How well do first-principles methods describe C6H8ClNO3 (P21/c)?

Volume. Calculations give 9.98 Å³/atom with r²SCAN+rVV10. Measurements give 10.65 Å³/atom (298 K, diffraction).